With SevenNet-0 (machine-learned potential), we obtain for manganese gallium selenide in #121 ((001)-plane biaxial strain: -0.8%) a cell volume per atom of 25.4 Å³/atom. Experimentally, unstrained MnGa2Se4 (I-4) has a volume of 24.76 Å³/atom (diffraction). With r2SCAN, we obtain for δ′-niobium nitride in #194 (P63/mmc before relaxation) a Θ<sub>D</sub> (elastic) of 764.8 K. Measurements on NbN (hexagonal epsilon-NbN, P63/mmc) find a Debye temperature of 738 K (ceramic, 300 K, from elastic constants, ultrasonic interferometry). Calculations on anatase TiO2 in I41/amd (+3% shear strain between [100] and [001]) with PET-OMat-S (machine-learned potential) (remark: without LO-TO splitting) yield a maximum zone-center phonon frequency (no LO-TO splitting) of 609 cm-1. When unstrained TiO2 (anatase, I41/amd) is measured, the highest zone-centre phonon is 639 cm⁻¹ (powder, Raman). With PBEsol, we obtain for KZnLaH<sub>6</sub> in #156 a crystallographic density D<sub>x</sub> of 4.263 g/cm3, an average nearest-neighbor distance of 1.963 Å, an a-axis lattice constant of 5.175 Å and a ⟨d<sub>NN</sub>⟩ (La site, 3-fold coordination) of 2.422 Å. Calculations on Cu<sub>5</sub>NiSn<sub>2</sub> in #38 (at 7.5 GPa) with PET-OMat-S (machine-learned potential) yield a cell volume per atom of 13.4 Å³/atom. With SCAN, we obtain for Fe<sub>2</sub>IrNi in #10 (remark: not the ground state) a density of states within about 0.2 eV of the Fermi energy of 0.874 states/eV per atom, an average band velocity magnitude at E<sub>F</sub> of 3.202 10⁵ m/s, a spin polarization P close to the Fermi level of -40.82 % and a highest spin moment of any atom of 3.006 μB. With GFN1-xTB (tight binding), we obtain for B<sub>3</sub>N<sub>2</sub>As in #8 a calculated band gap of 1.15 eV. With PBE, we obtain for Y6ScGaN8 in C2/m a formation enthalpy of -1.47 eV atom⁻¹. With PBEsol, we obtain for KLiNb<sub>2</sub>O<sub>6</sub> in #5 ((001) biaxial strain, ε<sub>∥</sub> = +2.4%, ε<sub>⊥</sub> = 0) (remark: doubtful) a conduction-band effective mass of 2.80 m_0. With GLLB-SC, we obtain for vacancy-ordered double perovskite rubidium hexabromoplatinate in #225 a conduction-band effective mass of 0.65 m_0. With r2SCAN+rVV10, we obtain for KLaTi2O6 in Amm2 (+1.2% shear strain between [001] and [100]) a conduction-band effective mass of 1.01 m_0. Calculations on BaMgAsF in P4/nmm with r2SCAN yield a cell volume per atom of 23.1 Å³/atom. With r2SCAN+rVV10, we obtain for W<sub>4</sub>S<sub>3</sub>Se<sub>2</sub>Te<sub>3</sub> in #6 ((001)-plane biaxial strain: +3%) a cell volume per atom of 23.8 Å³/atom. With PBEsol, we obtain for In<sub>4</sub>As<sub>3</sub>Sb in #8 a formation enthalpy of -0.15 eV atom⁻¹. With AIREBO (force field), we obtain for a sheet of C (-0.5% uniaxial strain in its plane, at right angles to a shortest lattice vector) a lowest optical phonon frequency at Γ (imaginary shown as negative) of 514.1 cm-1. Calculations on Ag<sub>2</sub>Hg in #139 with LDA yield a density of states within about 0.2 eV of the Fermi energy of 0.289 states/eV per atom and an average band velocity magnitude at E<sub>F</sub> of 11.73 10⁵ m/s. Calculations on In<sub>2</sub>NiSn in #225 with LDA (remark: without LO-TO splitting) yield a maximum zone-center phonon frequency (no LO-TO splitting) of 131 cm-1. Calculations on Hf<sub>5</sub>C<sub>2</sub>N<sub>3</sub> in #166 with PBEsol yield a cell volume per atom of 11.7 Å³/atom. With PBEsol, we obtain for Nb<sub>2</sub>V<sub>2</sub>CN<sub>3</sub> in #44 a density of states within about 0.2 eV of the Fermi energy of 0.495 states/eV per atom. Calculations on a sheet of gallium telluride with r2SCAN (remark: without LO-TO splitting) yield a maximum zone-center phonon frequency (no LO-TO splitting) of 290 cm-1. With EAM (force field), we obtain for Fe<sub>2</sub>CoPd<sub>2</sub>Ni in #38 a lowest optical phonon frequency at Γ (imaginary shown as negative) of 129.8 cm-1. Calculations on YAl<sub>2</sub>Si<sub>2</sub> in #164 (uniaxial strain ∥ [1-100]: -1.2%) with PET-OMat-S (machine-learned potential) yield a cell volume per atom of 20.0 Å³/atom. In the lab, unstrained YAl2Si2 (P-3m1) shows a volume of 20.06 Å³/atom (diffraction). With PBE, we obtain for In<sub>2</sub>GaSb<sub>3</sub> in #44 a crystallographic density D<sub>x</sub> of 5.371 g/cm3, an average nearest-neighbor distance of 2.755 Å, an a-axis lattice constant of 4.592 Å, a length of lattice vector b of 13.78 Å, a c lattice constant of 6.497 Å and a ⟨d<sub>NN</sub>⟩ (Sb site, 4-fold coordination) of 2.814 Å. Calculations on HfZr<sub>3</sub>O<sub>8</sub> in #38 (at 5 GPa) with HSE06@PBE yield a calculated minimum direct band gap of 6.251 eV. With PBEsol, we obtain for KRuMnAs<sub>2</sub> in #119 a density of states within about 0.2 eV of the Fermi energy of 0.475 states/eV per atom, a spin polarization P close to the Fermi level of -47.81 % and a highest spin moment of any atom of 2.497 μB. Calculations on MnFe2NiB2 in Fmm2 with LDA yield a net magnetization of 0.98 Bohr magnetons per atom. With PET-MAD-S 1.6 (machine-learned potential), we obtain for Zr<sub>2</sub>CN in #123 (+2.25% uniaxial deformation along [100], cell otherwise fixed) an E<sub>strained</sub> − E<sub>unstrained</sub> of 7.676 meV/atom and a uniaxial tensile stress (negative in compression) of 8.669 GPa. Calculations on calcite-type titanium borate with TPSS yield a density of states within about 0.2 eV of the Fermi energy of 0.609 states/eV per atom, a spin polarization P close to the Fermi level of 100 % and a highest spin moment of any atom of 0.931 μB. With PBE, we obtain for La<sub>7</sub>Pt<sub>3</sub> in #186 a cell volume per atom of 30.8 Å³/atom. Calculations on BaHf2O6Sr in Amm2 with LDA yield a cell volume per atom of 13.8 Å³/atom. Calculations on zirconium nitride in #194 (uniaxial strain ∥ [1-100]: -3%) with PBEsol yield a calculated band gap of 0.00 eV. In the lab, unstrained ZrN (phase not stated) shows a band gap of 0 eV (metallic, no gap). Calculations on Cd<sub>2</sub>SnGeO<sub>6</sub> in #146 with MACE-MPA-0 (machine-learned potential) yield a lowest optical phonon frequency at Γ (imaginary shown as negative) of 97.15 cm-1.